DFT results

Formula	Symmetry	Case	lab value	Theory	Remark	Result
TaPt₃	Pm3̄m	-	TaPt3 (Pmmn): volume 15.39 Å³/atom (diffraction)	r2SCAN	-	volume 16 Å³ per atom
calcium diphosphate	C2/c	-	Ca2P2O7 (phase not stated): optical gap 8.3 eV	G0W0 from r2SCAN	-	computed band gap by G0W0 8.77 eV
Ru₄ZnGa₂Sn(100) surface	P4/mmm	-	-	r2SCAN+rVV10	-	surface energy 2.0 J/m²
K₂NiC₂	P3̄m1	-	-	r2SCAN+rVV10	-	bulk modulus 41 GPa
chalcopyrite copper indium sulfide	-	-	band gap 1.5 eV (tetragonal, direct)	HSE06	-	computed band gap 1.2 eV
Y₂AlCr₂F₁₅	R3̄	-	-	r2SCAN	-	density 3.61 g/cm³; energy above competing phases 39 meV/atom; cohesive energy 5.37 eV/atom
Cu6GeMoS8	F-43m	-	-	DD-r2SCANH with spin-orbit coupling	-	computed band gap 0.4 eV
ZnBe₃Se₄	Cm	-	-	r2SCAN+rVV10	-	density 4.62 g/cm³; energy above competing phases 21 meV/atom; cohesive energy 3.91 eV/atom
Cu₂Nb₂Se₃S	P2₁/c	-	-	r2SCAN+rVV10	-	density 6.73 g/cm³; energy above competing phases 40 meV/atom; cohesive energy 4.90 eV/atom
LuY₄Co₄Al₃	Cmcm	-	-	r2SCAN	-	formation energy -0.3 eV per atom
Li₆TlSn₈Br₂₄(1̄11) surface	P1̄	-	-	r2SCAN	-	surface energy 0.1 J/m²
NaCrTiO₄	P2₁/c	-	-	r2SCAN	-	largest atomic moment 2.39 μB; magnetisation 0.00 T; lead of parallel spins over the best other order -2 meV per magnetic atom
AgNiVO₄	P4₁22	-	-	r2SCAN	the magnetic order is undecided	magnetic moment 0.3 μB per atom
aluminium fluoride	Pmmn	-	AlF3 (R-3c): bulk modulus 53.06 GPa (powder, 295 K, diamond-anvil X-ray diffraction)	r2SCAN	-	bulk modulus 42 GPa
YGe₂(111) surface	Cmcm	-	-	r2SCAN	-	surface energy 0.7 J/m²
PtAu2	Cmcm	-	-	r2SCAN+rVV10	-	magnetic moment 0.0 μB per atom
Tl3LuIn2Se6	C2/m	-	-	r2SCAN+rVV10	-	density 7.62 g/cm³; energy above competing phases 35 meV/atom; cohesive energy 3.69 eV/atom
IrHgIn₂	P4₂/mnm	neutral vacancy on the Hg sublattice (VHg), mercury-rich environment	-	r2SCAN+rVV10	-	formation energy 1.5 eV
TiTaC2	R-3m	-	-	a learned potential, on slabs that it relaxed and DFT didn't	-	mean surface energy of the equilibrium shape, from slabs that a learned potential relaxed and DFT didn't 2.12 J/m²; share of the equilibrium shape on its main form of face, from slabs that a learned potential relaxed and DFT didn't 100 %; flatness of the equilibrium shape, from slabs that a learned potential relaxed and DFT didn't 1; elongation of the equilibrium shape, from slabs that a learned potential relaxed and DFT didn't 1; sphericity of the equilibrium shape, from slabs that a learned potential relaxed and DFT didn't 0.81
tungsten(VI) oxide(001) surface	I4̄2d	on: cation	-	r2SCAN	-	adsorption energy of H2O on a metal or metalloid ion -1.49 eV; adsorption energy of H2O on a metal or metalloid ion less that of NH3 0.36 eV
LaSmYMgO5Cl	P21/c	-	-	r2SCAN, with faces that a learned potential relaxed and DFT didn't	-	formation energy of a 5 nm particle, from slabs that a learned potential relaxed and DFT didn't -3.365 eV per atom
CsMg4P3	P4/mmm	-	-	r2SCAN+rVV10	-	formation energy -0.8 eV per atom
KLi₈CuCo₅Si₅O₂₀	Cc	-	-	r2SCAN+U	-	magnetic moment 0.0 μB per atom
Ag₃HgRu₄O₁₂	C2/m	-	-	r2SCAN	-	formation energy -0.8 eV per atom
Th₃Te	C2/m	ISPIN = 1	-	r2SCAN	-	formation energy -0.5 eV per atom
In₇Ga₁₆SbN₂₄	Pm	-	-	HSE06	-	magnetic moment 0.0 μB per atom
Gd₃Ir₂Te	Pmn2₁	-	-	r2SCAN+rVV10	-	bulk modulus 91 GPa
Lu₂Co₃Ga	P6₃/mmc	-	-	r2SCAN	-	volume 16 Å³ per atom
LuBi₁₁W₄Te₄O₄₂	P1	-	-	r2SCAN+U	-	density 8.86 g/cm³; energy above competing phases 14 meV/atom
Mn₃Sb	P6₃/mmc	-	-	r2SCAN	-	magnetic moment 0.0 μB per atom
Ag2InGaSe2S2	C2	-	-	HSE06	-	computed band gap 1.6 eV
tetragonal LaVO4	I41/amd	interstitial H	-	derived from the study of a defect (r2SCAN, against HSE06's band edges), and from the study of self-trapping (r2SCAN, with the carrier's self-interaction removed)	-	cost of replacing a hole by a proton -1.77 eV